## Sr3Au2 [R-3]
PBEsol results
volume: 31.8 A^3/atom
experimental value: volume = 32.59 Å³/atom (diffraction)

## M'-type YTaO4, +3% isotropic strain within the (100) plane
PBE results
calculated E_gap: 4.07 eV
experimental value: YTaO4 (P2/c): optical gap = 5.1 eV (at an unstated temperature, from absorption and luminescence, on a powder)

## ordered MoS1.5Se0.5 [P3m1], uniaxial strain ∥ [1-100]: +1%, transverse dimensions constant
optB88-vdW results
calculated E_gap: 0.68 eV
experimental value: MoS1.5Se0.5 (alloy, P63/mmc): optical gap = 1.79 eV (1 layer, photoluminescence)

## Hf3ZrCN3 [Pmm2], -3% biaxial strain in the (001) plane, other dimensions held
PBEsol results
⟨dNN⟩: 2.196 angstrom
minimum distance from Zr to its nearest neighbors: 2.195 angstrom
maximum distance from Zr to its first-shell neighbors: 2.276 angstrom

## ordered Mg0.8Zn0.2O [R-3m], +3% isotropic strain within the (10-10) plane
PBE results
calculated min. direct gap: 2.792 eV

## 4H-SiC [P63mc], P63mc starting geometry (form 1)
r2SCAN results
energy difference ΔE with respect to the P3m1 phase: -0.06 meV per atom

## PtPdSi2 [P21/m], +2.4% uniaxial strain along [001]
PET-OMat-S (machine-learned potential) results
energy relative to the unstrained structure: 4.535 meV per atom
longitudinal stress in uniaxial tension (+) or compression (−): 3.666 GPa

## Ti2SiGe [P-6m2], -0.8% biaxial strain in the (0001) plane
PBEsol results
εzz (z normal to the (0001) plane): 0.895 %